At the DFT-r2SCAN level, Li₆Ge₂O₇ [No. 14] shows a K_0 of 82 GPa.
According to DFT-r2SCAN, Sr₂PdZn₄Ga₃ [No. 115] has a Re(ε) at 633 nm of -5.8 and an imaginary dielectric function ε_2(633 nm) of 16.
According to DFT-r2SCAN, CaPd₅Ge₂ [No. 71] has a worst-axis resistivity scaling figure of merit ρ_0 × λ of 29.4 ×10⁻¹⁶ Ω m².
According to DFT-r2SCAN, K₃NaCr₂O₈ [No. 164] has a C11 of 63.0 GPa, a C12 of 21.6 GPa, a C13 of 15.2 GPa, a C33 of 82.8 GPa, a C44 of 15.9 GPa and a C14 of -4.5 GPa. Experiment gives it a C11 of 60.4 GPa (295 K, ultrasonic pulse-echo), a C33 of 64.4 GPa (295 K, ultrasonic pulse-echo) and a C44 of 15.1 GPa (295 K, ultrasonic pulse-echo).
According to DFT-r2SCAN, VFe3 [Fm-3m] has a K_0 of 154 GPa.
At the DFT-r2SCAN level, MgSn2 [R-3m] shows a mean Bader basin volume V_Bader of Mg of 7.7 Å³ and a mean Bader basin volume V_Bader of Sn of 37.6 Å³.
At the DFT-HSE06 level, Cs₃PmV₂O₈ [No. 164] (remark: 4f levels left out) shows a computed minimum vertical gap between the valence and conduction bands of 5.04 eV.
At the DFT-r2SCAN level, HfAsSe [No. 71] shows a worst-axis resistivity scaling figure of merit ρ_0 × λ of 230 ×10⁻¹⁶ Ω m².
At the DFT-r2SCAN level, YAl₆Si₁₈O₂N₃₀ [No. 1] shows a number of 4d electrons per yttrium atom in filled states of 1.3, a band center ε_4d − E_VBM of occupied Y states of -3.36 eV, a number of 3p electrons per aluminum atom in filled states of 0.8, a band center ε_3p − E_VBM of occupied Al states of -3.99 eV, a number of 3p electrons per silicon atom in filled states of 1.1 and a band center ε_3p − E_VBM of occupied Si states of -5.17 eV.
According to DFT-r2SCAN, the 155Gd Mössbauer spectrum of Gd₂RuPt [No. 123] has a δ(Gd) relative to the SmPd₃ source of 0.09 mm/s, a Gd quadrupole coupling constant of 1.31 mm/s, an EFG V_zz (Gd) of 2.99 ×10²¹ V/m² and an electric field gradient asymmetry η at the gadolinium nucleus of 0.00.
At the r²SCAN+rVV10 level, BiAs₃S₆ [No. 11] shows a mean Bader effective charge Q_B of Bi of 1.36 e, a mean Bader effective charge Q_B of As of 0.91 e and a mean Bader effective charge Q_B of S of -0.68 e.
At the DFT-r2SCAN level, Ta₄Ga₂N [No. 55] shows an average interband dielectric loss factor ε″ over the 800–2500 nm band of 30.